r²SCAN run on B2 SrCd finished: volume = 33 Å³/atom; vs observed: volume = 32.07 Å³/atom (diffraction)
r²SCAN run on (1 1 4)-oriented tetragonal ordered MgTe0.25Se0.5S0.25 surface (space group P-4m2, #115) finished: ionization energy = 6.0 eV
r²SCAN run on tetragonal Rb3Ge4 (space group P-4, #81) finished: calculated band gap = 0.0 eV
HSE run on InCrO3 (space group R-3) finished: calculated least direct gap = 3.89 eV
RPA, on RPBE's structures run on (0 1 0)-oriented orthorhombic Mo3Rh4 surface (space group Cmcm, #63), sites: 2 finished: adsorption energy of CO in the RPA = -1.03 eV
HSE run on tetragonal CuMgInTe3 (space group I-42d, #122) finished: calculated least direct gap = 1.50 eV, calculated band gap with spin-orbit coupling = 1.26 eV
r²SCAN run on trigonal Bi2SbTe3 (space group P-3m1, #164) finished: density = 7.19 g/cm³, energy above competing phases = 11 meV/atom, cohesive energy = 2.54 eV/atom, states at Fermi level = 0.02 per eV per atom
r2SCAN+rVV10 run on rhombohedral In2GeTe (space group R-3m, #166), neutral Te vacancy, Te-rich finished: defect formation energy = 1.2 eV
r²SCAN run on tetragonal GdSeF (space group P4/nmm, #129) finished: energy of formation = -3.2 eV/atom
r²SCAN run on (10-14)-oriented rhombohedral Ba9Y2Si6O24 surface (space group R-3, #148) finished: surface energy = 1.0 J/m2
r²SCAN run on orthorhombic Mg3Ir5B2 (space group Pbam, #55) finished: net moment = 0.0 μB/atom
r2SCAN, averaged at 300 K, over all directions run on HP-bismuth sesquioxide finished: mean hole mass = 1.85 mₑ
r2SCAN+U+rVV10 run on triclinic MnMo3Sb4O4F36 (space group P1, #1) finished: density = 3.91 g/cm³, energy above competing phases = 65 meV/atom
r²SCAN run on (1 1 0)-oriented orthorhombic ordered Mg0.25Cd0.75S surface (space group Pmn21, #31) finished: surface energy = 0.5 J/m2
r²SCAN run on tetragonal distrontium rhodate (Sr2RhO4) (space group I41/acd, #142) (remark: the magnetic order is undecided) finished: largest atomic moment = 0.52 μB, magnetisation = 0.12 T, size of the spin polarisation at Fermi level = 100 %, lead of parallel spins over the best other order = 1 meV per magnetic atom
r2SCAN+rVV10 run on rhombohedral BaHf(BO3)2 (space group R-3c, #167) finished: bulk modulus = 104 GPa
GGA-PBEsol run on FeB-type TiSi (space group Pnma), (110) surface finished: work function = 4.1 eV
r2SCAN+rVV10 run on (1 1 -1)-oriented monoclinic Ag2HgSiSeS3 surface (space group Cm, #8) (remark: perhaps lowered by a distortion) finished: surface energy = 0.5 J/m2
derived from HSE06, and from the study of doping limits (r2SCAN, against HSE06's band edges) run on CuPt-ordered Ga0.5Al0.5As finished: span between the two doping limits = 2.58 eV
r²SCAN run on (4-3-11)-oriented rhombohedral Zr3Pd4 surface (space group R-3, #148) finished: work function = 3.9 eV
the study of adsorption in HSE06 (starting from r2SCAN's structures) run on MgTi3N (space group Pm-3m), (100) surface finished: adsorption energy of H by HSE06 = -0.95 eV
spin-polarised G0W0@r2SCAN (with r2SCAN+U's spin-orbit coupling added) run on triclinic MgMnF5 (space group P-1, #2), start: r²SCAN finished: band gap by G0W0 from r2SCAN with spin-orbit coupling = 4.87 eV, splitting of the conduction edge between the spins by G0W0 from r2SCAN with spin-orbit coupling = 0.63 eV, margin from the conduction edge up to the lowest empty d level by G0W0 from r2SCAN with spin-orbit coupling = 0.00 eV
HSE run on orthorhombic Sc2TeSe2 (space group Fddd, #70) finished: calculated least direct gap = 0.84 eV, density = 4.74 g/cm³, energy above competing phases = 14 meV/atom
r²SCAN run on (2 0 1)-oriented tetragonal Th3Si2 surface (space group P4/mbm, #127) finished: work function = 3.3 eV
the study of adsorption in BEEF-vdW (on RPBE's structures) run on (10-12)-oriented hexagonal MgZnSn surface (space group P63mc, #186), slab: large finished: spread of the adsorption energy of CO over BEEF-vdW's ensemble = 0.13 eV
BEEF-vdW, on RPBE's structures run on (2 0 1)-oriented tetragonal Nb3B2 surface (space group P4/mbm, #127) finished: adsorption energy of H by BEEF-vdW = -0.96 eV
r2SCAN+U run on monoclinic Y2FeCrO6 (space group P21/c, #14), neutral O vacancy, O-rich finished: defect formation energy = 5.0 eV
r²SCAN run on rhombohedral Rh3Al4 (space group R-3m, #166) finished: volume = 15 Å³/atom
r2SCAN+rVV10 run on orthorhombic Bi2Sn2S5 (space group Pnma, #62) finished: net moment = 0.0 μB/atom
r²SCAN run on MnCo3Ge2 (space group P-3m1) finished: density = 8.91 g/cm³, energy above competing phases = 30 meV/atom, cohesive energy = 4.38 eV/atom, states at Fermi level = 0.28 per eV per atom
r²SCAN run on W3NiB3 (space group Cmcm), (130) surface (remark: on (130), O next to W, H to Ni and W) finished: barrier to splitting adsorbed H2O in r2SCAN = 0.67 eV, energy of H2O's fragments side by side in r2SCAN = -1.27 eV, transition-state energy for splitting H2O in r2SCAN = -0.181 eV
r²SCAN run on CsCl-type LuCd (space group Pm-3m), (110) surface finished: work function = 3.9 eV